First-principles data

We ran HSEsol on Rb2TiTeS2 (space group C2/m) and found that its calculated smallest direct gap is 1.72 eV, its crystal density is 3.32 g/cm^3 and its E_hull (compound itself excluded from the hull) is 67 meV atom⁻¹.

When tetragonal ThFe2P2 (space group I4/mmm, tetragonal) is calculated with r2SCAN+rVV10, the highest magnetic moment on any atom is 0.78 μB, the Js is 0.00 T, the magnitude of the spin polarisation of the Fermi-level density of states is 0.0 % and the energy of the lowest non-ferromagnetic order relative to the ferromagnetic state is -159 meV per magnetic atom.

We ran r²SCAN on TaRuSb (space group F-43m) and found that its mean atomic volume is 19.4 Å3/atom.

We ran GGA-PBE on rhombohedral strontium nitride bromide (Sr2NBr) (space group R-3m, rhombohedral) and found that its mean atomic volume is 25.0 Å3/atom. In experiments on it, the volume is 24.37 Å³/atom (diffraction).